DFT results

When xenotime holmium(III) phosphate is calculated with LDA, the unit-cell parameter a is 6.776 angstrom and the lattice constant c is 5.930 angstrom. In the lab, it shows a = 6.877, c = 6.018 Å (diffraction).
We ran PBE0 on corundum-type Mg4Ta2O9 in P-3c1 (on the r2SCAN structure) and found that its calculated min. direct gap is 6.74 eV.